Computed values

| Crystal | Space group | System | Method | Remark | Result | experiment |
|---|---|---|---|---|---|---|
| rock-salt AsY | - | - | PBEsol | without LO-TO splitting | ω_max(Γ) 190 1/cm | - |
| B4MnTa | R3m | - | PBEsol | - | volume 8.7 Å³ per atom | - |
| Ag2Al6Co2CuNi | Pmm2 | - | PBEsol | - | D(E) averaged from about 0.4 eV below to about 0.4 eV above EF 0.371 states/eV per atom; near-EF spin polarization -4.50 %; highest spin magnetic moment among all atomic sites 0.447 Bohr magnetons | - |
| Ag3Cu3Sn2 | R-3m | - | MACE-MPA-0 (machine-learned potential) | - | ΔEf 0.07 eV atom⁻¹ | - |
| Ge2MoSi4W2 | C2 | (001) biaxial strain, ε = -3.6% | PBE | - | volume 13.6 Å³ per atom | - |
| ScNbO4 | P-4m2 | at 2 GPa | PBE | - | hole conductivity effective mass (directional harmonic mean) 1.366 m₀ | - |
| AuMgNa4 | I422 | (110) biaxial strain, ε = +3% | PBEsol | - | D(E) averaged from about 0.2 eV below to about 0.2 eV above EF 0.404 states/eV per atom; ΔE vs. the undeformed cell 5.736 meV atom⁻¹; avg. in-plane stress (+ = tension) 1.225 GPa | - |
| KLaRu2Se6 | P4/mmm | - | MACE-MPA-0 (machine-learned potential) | - | Hill-averaged shear modulus GH 11.19 GPa; Young's modulus (Voigt–Reuss–Hill average) 31.78 GPa; second-order elastic constant C11 77.60 GPa; second-order elastic constant C12 54.96 GPa; second-order elastic constant C13 52.78 GPa; second-order elastic constant C33 139.6 GPa | - |
| O4SiTi | C2 | - | PBE | - | ΔEf -2.91 eV atom⁻¹ | - |
| layered LiNbO2 | - | (0001) biaxial strain, ε = -0.5% | WC | - | lowest optical-branch frequency at the BZ center (negative for an imaginary mode) 70.97 1/cm | - |
| Co7Ge4 | P-6m2 | +1.5% equibiaxial strain in (0001), other strain components zero | LDA | - | net spin moment 0.22 Bohr magnetons per atom | - |
| MoS4W | P-6m2 | (0001) biaxial strain, ε = +1.2% | LDA (VWN) | - | calculated band gap Eg 0.71 eV | unstrained MoS4W (alloy, P63/mmc): band gap = 1.4 eV (photoluminescence at ambient conditions) |